DFT results

According to r2SCAN meta-GGA, SrPbF4 (No. 123) (remark: doubtful: it includes the strain energy of another functional's geometry) has a heat of formation of -3.46 eV per atom.

According to DFT (PBE), Li4Nb3Mn3Te2O16 (No. 8) (uniaxial ε_[010] = +2.4%, ε⊥ = 0) (remark: not the ground state) has a harmonic average of the effective mass of holes over crystal directions of 7.902 m₀, a max. atomic spin moment ms of 4.004 μ_B, a ΔE vs. the undeformed cell of 3.804 meV/atom and a uniaxial normal stress (compression negative) of 3.936 GPa.

At the r2SCAN+D4 level, Cd4Se3S (No. 215) shows a V/N of 27.8 A^3/atom.

At the DFT (PBE) level, TiVO4 (No. 8) (+2.4% isotropic strain within the (010) plane) (remark: doubtful: the gap is so narrow that the bands may be crossed or inverted) shows a calculated Eg of 0.13 eV.

At the DFT (PBEsol) level, ZrTi3O8 (Cm) (+1% uniaxial strain along [100]) shows a V/N of 12.1 A^3/atom.

According to DFT (PBE), MnCoPdNi (No. 25) (+2% isotropic strain within the (010) plane) has a V/N of 13.0 A^3/atom.

At the PET-OMat-S (machine-learned potential) level, Y3Sc4InN8 (No. 47) shows a lowest optical phonon frequency at Γ (imaginary shown as negative) of 46.36 cm-1.

At the PET-OMAD-S (machine-learned potential) level, Li2IrZn (No. 216) shows an arithmetic mean of the Voigt and Reuss shear moduli of 28.96 GPa, an E_Hill of 78.99 GPa, a stiffness matrix element C11 of 106.7 GPa, a stiffness matrix element C12 of 91.79 GPa, a stiffness matrix element C44 of 65.12 GPa and an isotropic Poisson ratio (VRH) of 0.364.

At the DFT (PBEsol) level, CdSnCu2O4 (Imm2) (remark: not the ground state) shows a heat of formation of -0.74 eV per atom.

According to DFT (PBEsol), Ru2NiGe2Si (P3m1) has an average DOS within approximately ±0.2 eV of the Fermi level of 0.967 states/eV per atom.

At the DFT (PBE) level, SnSiC2 (P63mc) (+3% shear strain between [1-100] and [0001]) shows a calculated Eg of 1.10 eV.

According to DFT (PBEsol), LiCaMg2 (No. 123) (+3.6% biaxial strain parallel to (001), zero out-of-plane strain) (remark: doubtful) has a ΔE vs. the undeformed cell of 11.47 meV/atom.

According to DFT (PBEsol), BaPbSn2O6 (No. 123) (at p = 5 GPa) (remark: doubtful) has a harmonic average of the effective mass of holes over crystal directions of 1.380 m₀.

According to HSE06@PBE, NaSbO3 (No. 127) (at p = 8 GPa) has a calculated Eg of 3.07 eV. Experiment gives NaSbO3 (ilmenite, R-3) at ambient pressure a band gap of 3.6 eV.

According to SevenNet-0 (machine-learned potential), fluorite-type CoSi2 (Fm-3m) (-1% biaxial strain in the (001) plane) has a lowest optical phonon frequency at Γ (imaginary shown as negative) of 210.7 cm-1.

According to vdW-DF2, PtSeTe (No. 156) (at p = 1.5 GPa) (remark: doubtful: it relaxed to a cell whose proportions differ from the given one's by over 8%; without LO-TO splitting) has a highest Γ-point phonon frequency of 175 cm-1.

According to PBE0@PBE, W3MoO12 (P4) (-1% uniaxial strain along [001]) has a calculated Eg of 2.91 eV.

According to DFT (PBE), delta3-MoN (+2% isotropic strain within the (0001) plane) has a lattice parameter along the a axis of 5.868 Å, a lattice constant c of 5.595 Å, a theoretical density of 8.755 g/cm3, a mean nearest-neighbor separation of 2.157 Å, a d_min(Mo–first shell) of 2.145 Å and a maximum first-shell bond length around molybdenum of 2.241 Å. When unstrained MoN (hexagonal) is measured, the density is 9.18 g/cm³ (theoretical density). When unstrained MoN (hexagonal, P63mc) is measured, a = 5.725, c = 5.608 Å (superstructure cell with doubled axes).

At the PBEsol+D3(BJ) level, RbLiS (No. 129) shows a heat of formation of -1.38 eV per atom.

At the rev-vdW-DF2 level, Pb2CdAs2 (Cmc21) (+4.5% shear strain between [100] and [001]) shows a CBM effective mass of 0.35 m₀.

According to DFT (PBEsol), Pt3Zn3Ge2 (No. 6) has a lattice parameter along the a axis of 5.443 Å, a unit-cell edge length b of 3.973 Å, a lattice constant c of 5.768 Å, a theoretical density of 12.34 g/cm3, a mean nearest-neighbor separation of 2.535 Å and a lattice angle β of the conventional cell of 90.79 °.

At the DFT (PBE) level, ZrTiO4 (No. 31) (-1.5% isotropic strain within the (001) plane) shows a V/N of 11.7 A^3/atom.

At the PBE0@PBE level, BeO (F-43m) shows a calculated Eg of 9.36 eV. Experiment gives BeO (P63mc) a band gap of 10.6 eV.

According to r2SCAN meta-GGA, In3GaS4 (No. 97) (at p = 0.5 GPa) has a lattice parameter along the a axis of 7.676 Å, a lattice constant c of 6.558 Å, a theoretical density of 4.662 g/cm3, a mean nearest-neighbor separation of 2.687 Å and a S-site bond length averaged over the 2 nearest neighbours of 2.490 Å.

At the MACE-MPA-0 (machine-learned potential) level, NbTi (No. 221) shows a V/N of 17.6 A^3/atom.

According to rev-vdW-DF2, an ultrathin sheet of GeSc2Se2Te2 has an average DOS within approximately ±0.2 eV of the Fermi level of 0.282 states/eV per atom.

At the rev-vdW-DF2 level, fluorite-type AuAl2 (at p = 4 GPa) shows a V/N of 17.8 A^3/atom. In experiments on AuAl2 (Fm-3m) at ambient pressure, the volume is 18.00 Å³/atom (diffraction).

According to MACE-MPA-0 (machine-learned potential), V2MnCoAs2 (No. 160) has a lowest optical phonon frequency at Γ (imaginary shown as negative) of 101.3 cm-1.

According to PET-OMAD-S+D3(BJ) (machine-learned potential), NaTl3Li4S4 (No. 215) (remark: without LO-TO splitting) has a highest Γ-point phonon frequency of 256 cm-1.

According to PET-OMAD-S (machine-learned potential), rutile GeO2 (uniaxial ε_[001] = -4.5%, ε⊥ = 0) has a ΔE vs. the undeformed cell of 34.64 meV/atom and a uniaxial normal stress (compression negative) of -27.33 GPa.

According to r2SCAN meta-GGA, V5CN4 (No. 166) has an average DOS within approximately ±0.2 eV of the Fermi level of 0.725 states/eV per atom.

At the r2SCAN meta-GGA level, Sc2InAlO6 (No. 146) (+1% isotropic strain within the (0001) plane) shows a calculated Eg of 4.41 eV.